orthorhombic NiK2As2 in #63, absolute temperature 300 K; r2SCAN+rVV10; phonon frequency below which 50% of the heat is carried: 33 1/cm; phonon frequency below which 90% of the heat is carried: 120 1/cm
orthorhombic TmNaGeO4 in #62, absolute temperature 300 K; r²SCAN; median free path ℓ of the phonons that carry heat: 42 nm; median vg of heat-carrying phonons: 2.7 km/s; median phonon lifetime (heat-carrying modes): 15 ps
tetragonal SnBeAg2Se4 in #121; r2SCAN + spin-orbit coupling (remark: The undoped crystal's own electrons and holes change the coefficient by 10 μV/K or more up to 10¹⁸ per cm³ at 300 K, up to 10¹⁹ at 600 K and up to 10²⁰ at 900 K, and the second set's often at heavier doping and lower temperature too. Those values, of which some even have their sign reversed, hang on the gap, and on giving electrons and holes the same relaxation time. r2SCAN usually makes a gap too narrow. HSE06 gives these bands a gap of 0.64 eV); Seebeck coefficient at zero doping and T = 300 K: -192 μV K⁻¹; Seebeck coefficient at zero doping and T = 600 K: -106 μV K⁻¹; Seebeck coefficient at zero doping and T = 900 K: -98 μV K⁻¹
rutile SnO2 in P42/mnm, at 600 K; r²SCAN; frequency ω at which the normalized cumulative κL of 100 nm grains reaches 50%: 132 1/cm; frequency ω at which the normalized cumulative κL of 100 nm grains reaches 90%: 278 1/cm
rhombohedral HgK2Rb2Sb2 in #166; r2SCAN+rVV10; frequency of the highest phonon mode: 201 1/cm; highest zone-center longitudinal optical phonon frequency: 201 1/cm; mean vibrational frequency: 78 1/cm; TD derived from the average phonon frequency: 149 K; largest phonon band gap: 31 1/cm; energy of zero-point lattice vibrations: 14.5 meV per atom
monoclinic Ga2Te3 in #9, absolute temperature 300 K; r2SCAN+rVV10; phonon frequency below which 50% of the heat is carried: 31 1/cm; phonon frequency below which 90% of the heat is carried: 67 1/cm
rhombohedral ordered SrSe0.75S0.25 in #166; r2SCAN+rVV10 and r2SCAN; electron Fröhlich coupling constant: 1.71; conduction-band polaron binding energy: 49 meV; polaronic electron mass: 0.56 mₑ; hole Fröhlich coupling constant: 2.16; hole-polaron binding energy Eb: 63 meV; m_pol (holes): 1.1 mₑ
NiCr3S6 in R-3; r²SCAN (remark: without LO-TO splitting); top zone-centre optical mode: 345 1/cm
η-Sn4Au in #68; r²SCAN; coefficient of thermal expansion (CTE) in the a direction at 300 K: 28.0 10⁻⁶/K; b-axis CTE at 300 K: 10.9 10⁻⁶/K; c-axis CTE at 300 K: 21.0 10⁻⁶/K [measured: linear thermal expansion coefficient = 19.7 10⁻⁶/K (298 K, Bond X-ray diffractometry), linear thermal expansion coefficient = 22.92 10⁻⁶/K (along c, 298 K, Bond X-ray diffractometry)]
SnS in P212121, at 300 K; r2SCAN+rVV10; cubic-to-harmonic force ratio in percent at classical thermal displacements: 22; percentage share of four-phonon interactions in the scattering of heat-conducting phonons: 7; tunnelling contribution as a percentage of thermal conductivity: 11
tetragonal Hg2GeSe4 in #82; r2SCAN+rVV10 (remark: without LO-TO splitting); top zone-centre optical mode: 279 1/cm
Sb2O3 in Pccn; r²SCAN; atomic volume: 17.1 Å^3/atom [measured: volume = 16.56 Å³/atom (diffraction)]
trigonal ScCu2YO4 in #164; HSE; ion-clamped dielectric constant: 4.38; real part of the refractive index: 2.09; linear birefringence: 0.155; reflectivity below the band gap: 0.125; electronic polarisability: 14.2 Å³ per formula unit
orthorhombic NaZnSiO4H in #19, free holes; r2SCAN + spin-orbit coupling; thermoelectric power at 300 K and a carrier density of 1e+18 cm⁻³: 701 μV K⁻¹; thermoelectric power at 300 K and a carrier density of 1e+19 cm⁻³: 504 μV K⁻¹; thermoelectric power at 300 K and a carrier density of 1e+20 cm⁻³: 312 μV K⁻¹; thermoelectric power at 300 K and a carrier density of 1e+21 cm⁻³: 144 μV K⁻¹
K2CoV2O7 in P-421m; r2SCAN+U; E_hull: 0.0 meV per atom; ρ: 2.92 g/cc
BiTeCl in P63mc; r2SCAN+rVV10 and r2SCAN; mean energy of the longitudinal polar phonons: 20 meV
trigonal In4Bi2S9 in #165; r²SCAN; rms thermal displacement of Bi atoms parallel to c at 298 K: 0.107 Å; u_rms,⊥c(Bi, 298 K): 0.108 Å; rms thermal displacement of In atoms parallel to c at 298 K: 0.112 Å; u_rms,⊥c(In, 298 K): 0.106 Å; rms thermal displacement of S atoms parallel to c at 298 K: 0.109 Å; u_rms,⊥c(S, 298 K): 0.103 Å
orthorhombic CoHfP in #62, electrons in the conduction band; HSE06 + spin-orbit coupling; thermoelectric power at 900 K and a carrier density of 1e+18 cm⁻³: -39 μV K⁻¹; thermoelectric power at 900 K and a carrier density of 1e+19 cm⁻³: -40 μV K⁻¹; thermoelectric power at 900 K and a carrier density of 1e+20 cm⁻³: -47 μV K⁻¹; thermoelectric power at 900 K and a carrier density of 1e+21 cm⁻³: -61 μV K⁻¹
rhombohedral Ag3AsS3 in #161, free holes; r2SCAN + spin-orbit coupling; (PF/τ)_max (300 K): 3.4 ×10¹⁰ W/(m K² s); (PF/τ)_max (600 K): 9.2 ×10¹⁰ W/(m K² s); (PF/τ)_max (900 K): 17 ×10¹⁰ W/(m K² s)
orthorhombic TaAgS3 in #63, absolute temperature 300 K; r²SCAN; cubic-to-harmonic force ratio in percent at classical thermal displacements: 14; percentage share of four-phonon interactions in the scattering of heat-conducting phonons: 23; tunnelling contribution as a percentage of thermal conductivity: 4
BaMnO3 in P63cm; r2SCAN+U; frequency of the highest phonon mode: 684 1/cm; highest zone-center longitudinal optical phonon frequency: 676 1/cm; mean vibrational frequency: 342 1/cm; TD derived from the average phonon frequency: 656 K; largest phonon band gap: 0 1/cm; energy of zero-point lattice vibrations: 63.6 meV per atom [measured: BaMnO3 (15R hexagonal perovskite, R-3m): Debye temperature = 358 K (ceramic, calorimetric, relaxation calorimetry)]
cubic Ti4CdCu3O12 in #204; r²SCAN; average vibrational frequency of the copper atoms: 209 1/cm; average vibrational frequency of the cadmium atoms: 87 1/cm; average vibrational frequency of the titanium atoms: 272 1/cm; average vibrational frequency of the oxygen atoms: 425 1/cm
tetragonal ordered Sr0.5Ca0.5MoO4 in #119, electrons in the conduction band; r2SCAN + spin-orbit coupling; (PF/τ)_max (300 K): 4.4 ×10¹⁰ W/(m K² s); (PF/τ)_max (600 K): 11 ×10¹⁰ W/(m K² s); (PF/τ)_max (900 K): 18 ×10¹⁰ W/(m K² s)
rhombohedral WLu6O12 in #148; r²SCAN; closest W–O contact distance: 1.93 Å; closest Lu–O contact distance: 2.14 Å